compound, symmetry, system, theory, remark, result, expt.
trigonal Ga4SeS3, #156, biaxially strained by -1.6% in the (0001) plane, PET-MAD-S 1.6+D3(BJ) (machine-learned potential), -, volume 21.6 Å³/atom, -
orthorhombic Al3NP2, #21, under uniaxial strain of -2% in the [100] direction, GGA-PBEsol, -, longest distance from P to its first shell of neighbours 2.356 Å; mean transverse strain 0.693 %, -
trigonal HfZrGeO6, #156, -, GGA-PBE, -, volume 10.5 Å³/atom, -
Sr2HfTiO6, Pmm2, -3% biaxial strain in the (001) plane, MACE-MPA-0 (machine-learned potential), -, "energy relative to the unstrained cell 22.54 meV/atom; mean in-plane stress, positive in tension -7.659 GPa", -
hexagonal Au2Cu, #194, -, PBE+D4, -, density of states within about 0.2 eV of the Fermi level 0.301 states/eV per atom, -
rhombohedral RbO3Cl, #160, under uniaxial strain of +1.6% in the [1-100] direction, GGA-PBE, -, lowest optical phonon at the zone centre (negative if imaginary) 67.91 cm⁻¹; mean electronic relative permittivity 2.303; long-wavelength refractive index (mean over directions) 1.518, "unstrained RbO3Cl (R3m): refractive index = 1.572 (powder, at 589 nm, in the basal plane, grain immersion in white light)"
Zr2InC MAX phase, -, "ε_biax = +3% in the (0001) plane, all other strains zero", r²SCAN, -, "density of states within about 0.2 eV of the Fermi level 0.271 states/eV per atom; energy relative to the unstrained cell 31.60 meV/atom; mean in-plane stress, positive in tension 8.679 GPa", -
orthorhombic niobium pentoxide (Nb2O5), #55, -, r²SCAN, -, lattice constant a 5.493 Å; lattice constant b 12.36 Å; lattice constant c 3.546 Å; density 3.666 g/cm³; mean distance to the nearest neighbour 1.847 Å, Nb2O5 (phase not stated): density = 4.47 g/cm³
hexagonal HoNiAs, #194, -, GGA-PBE, -, volume 18.0 Å³/atom, -
Th2In, I4/mcm, -, r²SCAN, without LO-TO splitting, top optical phonon 158 cm-1, -
monoclinic In3AuSn, #8, -, GGA-PBE, -, density of states within about 0.2 eV of the Fermi level 0.465 states/eV per atom, -
monoclinic Sc5Y2N7, #12, -, PET-OMAD-S (machine-learned potential), without LO-TO splitting, top optical phonon 643 cm-1, -